Calculated properties

Crystal & Space group & System & experimental value & Functional & Remark & Highest-frequency Γ mode without LO–TO splitting [cm^-1] \\
\hline
orthorhombic WMoRuNi & Pmmm & - & - & PET-OMat-S (machine-learned potential) & without LO-TO splitting & 228 \\
rhombohedral Cd₃N₂ & R3̄c & - & - & SevenNet-0 (machine-learned potential) & without LO-TO splitting & 400 \\
w-BN & P63mc & -0.5% biaxial strain in the (11-20) plane & unstrained BN (hexagonal, AA' stacking, P63/mmc): highest zone-centre phonon 1366 cm⁻¹ (Raman spectroscopy) & PBEsol & without LO-TO splitting & 1124 \\
Sc2S3 & R-3 & at 0.5 GPa & - & r2SCAN & without LO-TO splitting & 356 \\
tetragonal YScPt & P4/nmm & - & - & PET-OMat-S (machine-learned potential) & without LO-TO splitting & 262 \\
orthorhombic As₂GeO₅ & Cmc2₁ & - & - & r2SCAN & without LO-TO splitting & 937 \\
CaAg2Se2 & P-3m1 & - & - & PBEsol & without LO-TO splitting & 190 \\
hexagonal Sc₃ZnAl₃Ge₂ & P6̄2m & - & - & PBEsol & without LO-TO splitting & 316 \\
beta-ZrSi & Cmcm & - & - & PET-OMat-S (machine-learned potential) & without LO-TO splitting & 385 \\
TaNb2W2Mo & Amm2 & - & - & PBEsol & without LO-TO splitting & 272 \\
trigonal TiNbNi₂Zn₂ & P3̄m1 & P = 10 GPa & - & PBEsol & without LO-TO splitting & 343 \\
trigonal IrPt₅Ni₃ & P31m & - & - & PET-OMat-S (machine-learned potential) & without LO-TO splitting & 248 \\